Simulation summary

LDA (VWN) run on Zr3CrAl3Si2 in P-62m finished: net spin moment = 0.10 Bohr magnetons per atom
TASK run on Bi2PbO5 in Cmc21 finished: average electron effective mass = 0.66 mₑ
DD-PBE0 run on trigonal SrAg2SeTe in P3m1, -1.5% biaxial strain in the (10-10) plane finished: theoretical E_gap = 1.10 eV
MS-PBEl run on Hf2NbSnS8 in P2/m finished: mean density of states in a window of roughly ±0.4 eV centred on EF = 0.263 states/eV per atom
DFT-PBEsol run on rhombohedral MnAl2TiO6 in R3, -1% biaxial strain in the (0001) plane (remark: not the ground state) finished: net spin moment = 0.50 Bohr magnetons per atom
DFT (r2SCAN) run on trigonal ordered CdS0.25Te0.75 in P3m1 finished: theoretical direct gap Eg,dir = 0.701 eV
DFT (r2SCAN) run on monoclinic BaLaNiSbO6 in Cm finished: mean atomic volume = 13.0 Å³ per atom
DFT (r2SCAN) run on monoclinic CoPtIr2Ge2Si6 in Pm, -2% biaxial strain in the (001) plane finished: mean density of states in a window of roughly ±0.4 eV centred on EF = 0.266 states/eV per atom, E(ε) − E(0) = 5.107 meV/atom, half-trace of the in-plane stress tensor (compression negative) = -2.793 GPa
DFT-PBEsol run on tetragonal Co5AgCu in I4mm finished: mean atomic volume = 11.5 Å³ per atom
DFT (r2SCAN) run on monoclinic DyHO2 in P2_1/m finished: highest spin magnetic moment among all atomic sites = 4.849 Bohr magnetons; vs lab value: ordered moment 9.4 μB (monoclinic, for Dy, 4.2 K)
r2SCAN+rVV10+SOC run on monoclinic C6H6INO in P2_1 finished: harmonic mean of the directional hole effective masses = 1.893 mₑ
PBE0 run on CSe2 in Pbcn, at 4 GPa (remark: doubtful: it includes the strain energy of another functional's geometry) finished: enthalpy relative to the P42/mnm phase = -18.24 meV/atom
hybrid DFT (HSE06) run on Nb3B4 in Immm finished: mean atomic volume = 10.3 Å³ per atom; vs lab value: volume 10.97 Å³/atom (diffraction)
DFT (r2SCAN) run on hexagonal LuTe in P6_3/mmc finished: mean atomic volume = 27.4 Å³ per atom; vs lab value: LuTe (Fm-3m): volume 26.48 Å³/atom (diffraction)
DFT (r2SCAN) run on RuRh8 in I4/mmm finished: theoretical E_gap = 0.00 eV
MACE-MPA-0 (machine-learned potential) run on orthorhombic UCo2Ni2In in Imm2 finished: Hill-averaged shear modulus GH = 25.39 GPa, Hill-averaged Young's modulus = 72.08 GPa, VRH Poisson's ratio = 0.419, polycrystalline longitudinal elastic wave velocity vl = 4.039 km/s, transverse elastic wave velocity in the polycrystal = 1.504 km/s, Debye temperature (elastic) = 208.4 K